DFT results

orthorhombic SrAgAl₂Si (Imm2) | r2SCAN+SOC | volume: 20.8 Å³/atom
orthorhombic CuPt₇Au (Imm2) | PET-OMAD-S (machine-learned potential) | volume: 14.8 Å³/atom
tetragonal Ba₂Al₂P₂N (I4/mmm) | GGA-PBEsol | volume: 23.5 Å³/atom
monoclinic MgCd₅S₂Se₄ (Cm) | r²SCAN | volume: 27.2 Å³/atom
monoclinic Hf₄SnSe₉Te (Cm) | r2SCAN+D3(BJ) | volume: 26.2 Å³/atom
orthorhombic K₂Hf₂Br₅Cl (Amm2) | r²SCAN | volume: 29.6 Å³/atom
YLuCu2C2 (Fmmm) | GGA-PBEsol | volume: 15.0 Å³/atom
tetragonal V₈Au (I4/mmm) | r2SCAN+D3(BJ)-ATM | volume: 13.5 Å³/atom
orthorhombic Hf₃Zr₂TiAg₆ (Cmm2) | MS-PBEl | volume: 19.0 Å³/atom
SbSe2 (C2/m) | HSE06+D3 | volume: 27.5 Å³/atom
Ag2AlGaTe4 (P21) | HSE | volume: 30.5 Å³/atom
orthorhombic Sc₄TaP₃N₂ (Imm2) | vdW-DF2 | volume: 16.2 Å³/atom
monoclinic RbLiZnO₂ (C2/m) | r²SCAN | volume: 13.6 Å³/atom
monoclinic Cu₂ZrTeS₂ (C2/m) | r²SCAN | volume: 21.1 Å³/atom
hexagonal Na₃Ba₃AsSb₂ (P6̄2m) | PET-MAD-S 1.6 (machine-learned potential) | volume: 33.9 Å³/atom
tetragonal Zr₂Rh₂Ag (P4/mbm) | r2SCAN+SOC | volume: 18.1 Å³/atom
monoclinic Ag₂MnCr₂S₆ (C2/m) | r²SCAN | volume: 20.5 Å³/atom
cubic V₆GeAs (Pm3̄) | r²SCAN | volume: 13.2 Å³/atom
rhombohedral K₃Na₃AsP₂H₃ (R3) | PET-MAD-S 1.6 (machine-learned potential) | volume: 23.1 Å³/atom
orthorhombic Tl₂CrFI₃ (Immm) | GGA-PBEsol | volume: 29.8 Å³/atom
orthorhombic NaLiH₂Se₂ (Pnn2) | r²SCAN | volume: 22.2 Å³/atom
Ca4Sb2N (I4/mmm) | GGA-PBEsol | volume: 25.3 Å³/atom
monoclinic AuAlS₂ (C2/m) | r2SCAN+SOC | volume: 19.3 Å³/atom
cubic CsRbV₂N₄ (F4̄3m) | vdW-DF-cx | volume: 17.8 Å³/atom
CdS (R3m) | HSE | volume: 25.5 Å³/atom; vs measured: CdS (F-43m): volume = 24.81 Å³/atom (diffraction)
Nb5VMo6Si4 (C2) | GGA-PBEsol | volume: 14.9 Å³/atom
hexagonal Sc₃RuRh₂Ga₃ (P6̄2m) | r²SCAN | volume: 16.4 Å³/atom
tetragonal Pt₁₂Si₃Ge (P4̄2m) | PET-OMat-S (machine-learned potential) | volume: 15.2 Å³/atom
orthorhombic Ta₅W₆Mo (Immm) | GGA-PBEsol | volume: 16.3 Å³/atom
tetragonal La₂Au₂Ga (P4/mbm) | GGA-PBEsol | volume: 24.8 Å³/atom
orthorhombic CrIr₂ (Cmcm) | r2SCAN+rVV10 | volume: 13.2 Å³/atom
monoclinic NaAuPbSe₂ (P2/c) | GGA-PBEsol | volume: 26.7 Å³/atom